With HSE, we obtain for the (11-20) face of trigonal Sn6Au3Pd (P3m1) (6.8 Å thick layer) an electron work function of 4.37 eV. With optPBE-vdW, we obtain for the (311) face of cubic Mn3Ge (Pm-3m) (6.5 Å thick layer) (remark: doubtful) an electron work function of 4.40 eV. With r²SCAN, we obtain for the (101) face of tetragonal Ru5CrSi4 (P4/mmm) (8.5 Å thick layer) (remark: not the ground state; doubtful) an electron work function of 4.30 eV. With HISS, we obtain for the (11-20) face of rhombohedral Sn2Pd3Sc2 (R3m) (11.3 Å thick layer) an electron work function of 4.06 eV. Calculations on the (100) face of orthorhombic CuLa3 (Imm2) (9.0 Å thick layer) with WC yield an electron work function of 2.14 eV. Calculations on the (110) face of tetragonal ZnRu4Hf5 (P4/mmm) (9.1 Å thick layer) with r²SCAN yield an electron work function of 4.40 eV. Calculations on the (100) face of monoclinic ZnPtSr2 (P2_1/m) (5.8 Å thick layer) with HISS yield an electron work function of 2.98 eV. Calculations on a film with its surfaces parallel to the (101) planes of Au3Zr2Mg (thickness ≈ 12 Å, indexed as {301} in the underlying tetragonal cell) with HISS yield an electron work function of 3.90 eV. With GGA-PBEsol, we obtain for the (001) surface of Ti2TaNb3 (P-1) (13.8 Å film) an electron work function of 4.72 eV. Calculations on the (11-20) face of rhombohedral PdCoSi4 (R-3m) (3.9 Å thick layer) with optB88-vdW yield an electron work function of 4.61 eV. Calculations on a freestanding sheet of 2H-TaS2 (P6_3/mmc) (3 layers thick) with r²SCAN yield an electron work function of 6.08 eV. Experimentally, TaS2 (P63/mmc) has a work function of 5.6 eV. Calculations on the (110) face of cubic AgYMg2 (F-43m) (7.4 Å thick layer) with r2SCAN+D3(BJ)+SOC yield an electron work function of 3.62 eV. Calculations on the (0001) surface of Pt2Cu (P63/mmc) (19.7 Å film) with r2SCAN+D3(BJ)-ATM yield an electron work function of 5.73 eV. With r²SCAN, we obtain for the (100) face of tetragonal Ga2Pd2La (P4/nmm) (8.8 Å thick layer) an electron work function of 3.91 eV. With GGA-PBEsol, we obtain for the (110) face of tetragonal ZnAg5Mg4 (P4/mmm) (4.6 Å thick layer) an electron work function of 3.90 eV. Calculations on a film with its surfaces parallel to the (010) planes of RuTa5 (film thickness ~14 Å, {110}-oriented with respect to the parent cubic axes) with GGA-PBEsol yield an electron work function of 4.80 eV. With r²SCAN, we obtain for the (101) face of tetragonal Mn5Nb4Ta (P4/mmm) (8.9 Å thick layer) an electron work function of 3.79 eV. Calculations on a (010) film of Ta2NbP (about 14 Å thick (on the ordered crystal's own axes)) with HSE03 yield an electron work function of 4.46 eV. Calculations on the (11-20) face of rhombohedral NbZrHf2N4 (R-3m) (7.9 Å thick layer) with r²SCAN yield an electron work function of 3.45 eV. With r²SCAN, we obtain for the (10-10) surface of Mg5Cu (P-62m) (18.4 Å film) an electron work function of 3.44 eV. Calculations on a freestanding sheet of monoclinic HfSbSe4 (C2/m) (4 layers thick) with r2SCAN-L (remark: doubtful) yield an electron work function of 5.64 eV. Calculations on the (010) face of orthorhombic Au5PdCa6 (Cmmm) (22.6 Å thick layer) with LDA yield an electron work function of 3.16 eV. Calculations on the (001) surface of Ti6C2N (P42/mnm) (9.2 Å film) with HSE12s yield an electron work function of 3.20 eV. With GGA-PBEsol, we obtain for the (010) face of orthorhombic WCr2MnO8 (Cmmm) (9.6 Å thick layer) (remark: not the ground state) an electron work function of 5.39 eV. With GGA-PBEsol, we obtain for the (110) face of tetragonal Pd5MnMg4 (P4/mmm) (4.3 Å thick layer) (remark: not the ground state) an electron work function of 4.04 eV. Calculations on a freestanding sheet of TaZr2Se6 with r2SCAN+SOC yield an electron work function of 5.08 eV. With GGA-PBEsol, we obtain for the (100) face of orthorhombic Au2PdTi (Pmmn) (9.4 Å thick layer) an electron work function of 4.92 eV. With r²SCAN, we obtain for a film with its surfaces parallel to the (100) planes of Bi3La (t_film ≈ 9 Å, surface ∥ parent {110}_tet, Pb replacing the outermost Bi) an electron work function of 3.49 eV. With r²SCAN, we obtain for the (100) face of tetragonal GaNi7P2 (I4/mmm) (5.4 Å thick layer) an electron work function of 4.66 eV. With r²SCAN, we obtain for the (101) face of tetragonal PtTe (P4_2/mmc) (6.8 Å thick layer) an electron work function of 5.14 eV. With BEEF-vdW, we obtain for the (001) surface of MgTi4N5 (Immm) (14.9 Å film) an electron work function of 3.56 eV. With GGA-PBEsol, we obtain for a film with its surfaces parallel to the (100) planes of FeCaC (~12 Å thick, indexed on the ordered crystal's axes, outermost Ca replaced by Sr) an electron work function of 2.98 eV.